First-principles data

| compound | symmetry | experiment | theory | remark | result |
|---|---|---|---|---|---|
| Mg$_3$Li$_2$Au | P$\bar{3}$m1 | - | MACE-MPA-0 (machine-learned potential) | - | Voigt–Reuss–Hill shear modulus 24.71 GPa; polycrystalline Young's modulus (Hill) 61.91 GPa; maximum phonon frequency at Γ (simulation cell) 350.7 cm⁻¹; mixing energy relative to MgAu and MgLi in the Pm$\bar{3}$m structure -77.01 meV atom⁻¹; Poisson's ratio ν$_H$ in the Hill approximation 0.253; longitudinal sound speed in the polycrystalline material 4.158 km/s |
| Y$_4$Ti$_3$NiO$_{12}$ | P$\bar{1}$ | - | SevenNet-0 (machine-learned potential) | not the ground state | Voigt–Reuss–Hill shear modulus 58.14 GPa; polycrystalline Young's modulus (Hill) 155.9 GPa; maximum phonon frequency at Γ (simulation cell) 528.9 cm⁻¹; mixing energy relative to YTiO$_3$ and YNiO$_3$ in the Pnma structure -136.5 meV atom⁻¹; Poisson's ratio ν$_H$ in the Hill approximation 0.341; longitudinal sound speed in the polycrystalline material 6.718 km/s |
| ordered Cs$_2$Sb$_{1.5}$As$_{1.5}$ | Cm | - | PET-OMat-S (machine-learned potential) | - | Voigt–Reuss–Hill shear modulus 5.08 GPa; polycrystalline Young's modulus (Hill) 12.99 GPa; maximum phonon frequency at Γ (simulation cell) 261.1 cm⁻¹; Poisson's ratio ν$_H$ in the Hill approximation 0.280; longitudinal sound speed in the polycrystalline material 2.042 km/s; v$_t$ (polycrystal) 1.129 km/s |
| MgCd2In2SiO8 | Cm | - | SevenNet-0 (machine-learned potential) | - | Voigt–Reuss–Hill shear modulus 37.77 GPa; polycrystalline Young's modulus (Hill) 103.0 GPa; maximum phonon frequency at Γ (simulation cell) 815.9 cm⁻¹; Poisson's ratio ν$_H$ in the Hill approximation 0.363; longitudinal sound speed in the polycrystalline material 5.540 km/s; v$_t$ (polycrystal) 2.569 km/s |
| ordered NiGe$_{0.5}$Si$_{0.5}$ | P2$_1$ | - | SevenNet-0 (machine-learned potential) | - | Voigt–Reuss–Hill shear modulus 21.88 GPa; polycrystalline Young's modulus (Hill) 62.76 GPa |
| Cu$_3$In$_2$AlO$_6$ | C2/m | - | MACE-MPA-0 (machine-learned potential) | - | Voigt–Reuss–Hill shear modulus 45.86 GPa; polycrystalline Young's modulus (Hill) 123.2 GPa; Poisson's ratio ν$_H$ in the Hill approximation 0.343; longitudinal sound speed in the polycrystalline material 5.747 km/s; v$_t$ (polycrystal) 2.811 km/s; Debye temperature from elastic constants 400.3 K |
| Hf$_2$TaC$_3$ | P$\bar{3}$m1 | - | SevenNet-l3i5 (machine-learned potential) | - | Voigt–Reuss–Hill shear modulus 168.1 GPa; polycrystalline Young's modulus (Hill) 416.6 GPa; elastic stiffness constant C$_{11}$ 476.9 GPa; elastic stiffness constant C$_{12}$ 147.5 GPa; elastic stiffness constant C$_{13}$ 167.5 GPa; elastic stiffness constant C$_{33}$ 472.7 GPa |
| LuYO$_3$ | C2/m | - | MACE-MPA-0+D3(BJ) (machine-learned potential) | - | Voigt–Reuss–Hill shear modulus 57.22 GPa; polycrystalline Young's modulus (Hill) 153.3 GPa; maximum phonon frequency at Γ (simulation cell) 593.4 cm⁻¹; Poisson's ratio ν$_H$ in the Hill approximation 0.339; longitudinal sound speed in the polycrystalline material 5.441 km/s; v$_t$ (polycrystal) 2.683 km/s |
| TiTaSi$_2$ | P$\bar{6}$m2 | - | PET-OMAD-S (machine-learned potential) | - | Voigt–Reuss–Hill shear modulus 72.63 GPa; polycrystalline Young's modulus (Hill) 189.5 GPa; Poisson's ratio ν$_H$ in the Hill approximation 0.305; longitudinal sound speed in the polycrystalline material 5.750 km/s; v$_t$ (polycrystal) 3.046 km/s; Debye temperature from elastic constants 410.0 K |
| ZnCdO2 | P-4m2 | - | GGA-PBEsol | doubtful | Voigt–Reuss–Hill shear modulus 24.13 GPa; polycrystalline Young's modulus (Hill) 67.96 GPa; Poisson's ratio ν$_H$ in the Hill approximation 0.408; longitudinal sound speed in the polycrystalline material 4.979 km/s; v$_t$ (polycrystal) 1.962 km/s; Debye temperature from elastic constants 275.4 K |
| Cd2YBiO4Br2 | Pm | - | GGA-PBEsol | - | Voigt–Reuss–Hill shear modulus 14.89 GPa; polycrystalline Young's modulus (Hill) 39.06 GPa; maximum phonon frequency at Γ (simulation cell) 551.4 cm⁻¹; Poisson's ratio ν$_H$ in the Hill approximation 0.311; longitudinal sound speed in the polycrystalline material 3.038 km/s; v$_t$ (polycrystal) 1.589 km/s |
| Pd$_3$PtSe$_4$S$_4$ | P$\bar{1}$ | - | MACE-MPA-0 (machine-learned potential) | doubtful: it relaxed to a cell whose proportions differ from the given one's by over 8% | Voigt–Reuss–Hill shear modulus 18.40 GPa; polycrystalline Young's modulus (Hill) 45.37 GPa; maximum phonon frequency at Γ (simulation cell) 363.7 cm⁻¹; mixing energy relative to PdSeS and PtSeS in the P21/c structure -3.023 meV atom⁻¹; Poisson's ratio ν$_H$ in the Hill approximation 0.233; longitudinal sound speed in the polycrystalline material 3.060 km/s |
| Ca2SbCl | P3m1 | - | PET-OMAD-S (machine-learned potential) | - | Voigt–Reuss–Hill shear modulus 8.47 GPa; polycrystalline Young's modulus (Hill) 23.24 GPa; elastic stiffness constant C$_{11}$ 49.09 GPa; elastic stiffness constant C$_{12}$ 20.96 GPa; elastic stiffness constant C$_{13}$ 20.10 GPa; elastic stiffness constant C$_{33}$ 49.90 GPa |
| GeSi5 | C2/m | - | GGA-PBE | - | Voigt–Reuss–Hill shear modulus 60.03 GPa; polycrystalline Young's modulus (Hill) 145.4 GPa; Poisson's ratio ν$_H$ in the Hill approximation 0.211; empirical-model Hv 9.064 GPa; longitudinal sound speed in the polycrystalline material 7.632 km/s; v$_t$ (polycrystal) 4.617 km/s |
| TiHfCN | P4/mmm | - | PET-OMat-S (machine-learned potential) | - | Voigt–Reuss–Hill shear modulus 174.4 GPa; polycrystalline Young's modulus (Hill) 422.4 GPa; elastic stiffness constant C$_{11}$ 453.7 GPa; elastic stiffness constant C$_{12}$ 133.4 GPa; elastic stiffness constant C$_{13}$ 113.0 GPa; elastic stiffness constant C$_{33}$ 572.3 GPa |
| Fe$_3$CoPtNi | Amm2 | - | MACE-MPA-0 (machine-learned potential) | - | Voigt–Reuss–Hill shear modulus 70.19 GPa; polycrystalline Young's modulus (Hill) 186.1 GPa; Poisson's ratio ν$_H$ in the Hill approximation 0.325; longitudinal sound speed in the polycrystalline material 5.034 km/s; v$_t$ (polycrystal) 2.561 km/s; Debye temperature from elastic constants 369.0 K |
| HfPt$_2$SSe$_5$ | Cm | - | PET-OMat-S+D3(BJ) (machine-learned potential) | - | Voigt–Reuss–Hill shear modulus 23.48 GPa; polycrystalline Young's modulus (Hill) 59.62 GPa |
| Co4GeSi3 | Pm | - | PET-OMat-S (machine-learned potential) | - | Voigt–Reuss–Hill shear modulus 84.72 GPa; polycrystalline Young's modulus (Hill) 218.9 GPa; maximum phonon frequency at Γ (simulation cell) 402.4 cm⁻¹; Poisson's ratio ν$_H$ in the Hill approximation 0.292; longitudinal sound speed in the polycrystalline material 6.545 km/s; v$_t$ (polycrystal) 3.549 km/s |
| MnFeNi | I4mm | MnFeNi (alloy, Fm-3m): shear modulus = 76.1 GPa (293 K) | PET-OMat-S (machine-learned potential) | not the ground state | Voigt–Reuss–Hill shear modulus 66.26 GPa; polycrystalline Young's modulus (Hill) 161.6 GPa; elastic stiffness constant C$_{11}$ 229.8 GPa; elastic stiffness constant C$_{12}$ -18.48 GPa; elastic stiffness constant C$_{13}$ 70.63 GPa; elastic stiffness constant C$_{33}$ 160.3 GPa |
| ordered Ta$_{0.5}$Nb$_{0.5}$Te$_4$ | P422 | - | LDA | - | Voigt–Reuss–Hill shear modulus 20.15 GPa; polycrystalline Young's modulus (Hill) 52.69 GPa; maximum phonon frequency at Γ (simulation cell) 224.9 cm⁻¹; Poisson's ratio ν$_H$ in the Hill approximation 0.308; longitudinal sound speed in the polycrystalline material 3.079 km/s; v$_t$ (polycrystal) 1.623 km/s |
| InGaAlAs$_3$ | Cm | - | PET-OMAD-S+D3(BJ) (machine-learned potential) | - | Voigt–Reuss–Hill shear modulus 30.72 GPa; polycrystalline Young's modulus (Hill) 79.80 GPa |
| MgZnSnGeN$_4$ | P1 | - | PET-OMat-S (machine-learned potential) | - | Voigt–Reuss–Hill shear modulus 74.11 GPa; polycrystalline Young's modulus (Hill) 187.7 GPa; maximum phonon frequency at Γ (simulation cell) 687.0 cm⁻¹; mixing energy relative to Zn$_2$SnGeN$_4$ and Mg$_2$SnGeN$_4$ in the Pc structure -0.657 meV atom⁻¹; Poisson's ratio ν$_H$ in the Hill approximation 0.267; longitudinal sound speed in the polycrystalline material 6.583 km/s |
| Ga2Al2P3As | Pmm2 | - | PET-OMat-S (machine-learned potential) | - | Voigt–Reuss–Hill shear modulus 45.74 GPa; polycrystalline Young's modulus (Hill) 113.9 GPa |
| ordered Hf$_{0.2}$Ti$_{0.8}$N | Immm | Hf0.2Ti0.8N (alloy, Fm-3m): Young's modulus = 447 GPa (film, Berkovich nanoindentation) | PET-MAD-S 1.6 (machine-learned potential) | - | Voigt–Reuss–Hill shear modulus 147.3 GPa; polycrystalline Young's modulus (Hill) 367.4 GPa |